Calculated properties

Formula & Space group & Case & Theory & Result & experiment \\
\hline
rocksalt niobium monocarbide & Fm-3m, cubic & external pressure of 7.5 GPa & r2SCAN meta-GGA & V/N 11.0 Å³/atom & NbC (Fm-3m) at ambient pressure: volume 11.16 Å³/atom (diffraction) \\
HfTi2N3 & I4/mmm, tetragonal & - & LAK & electronic density of states near the Fermi level (within about 0.2 eV) 0.346 states/eV per atom & - \\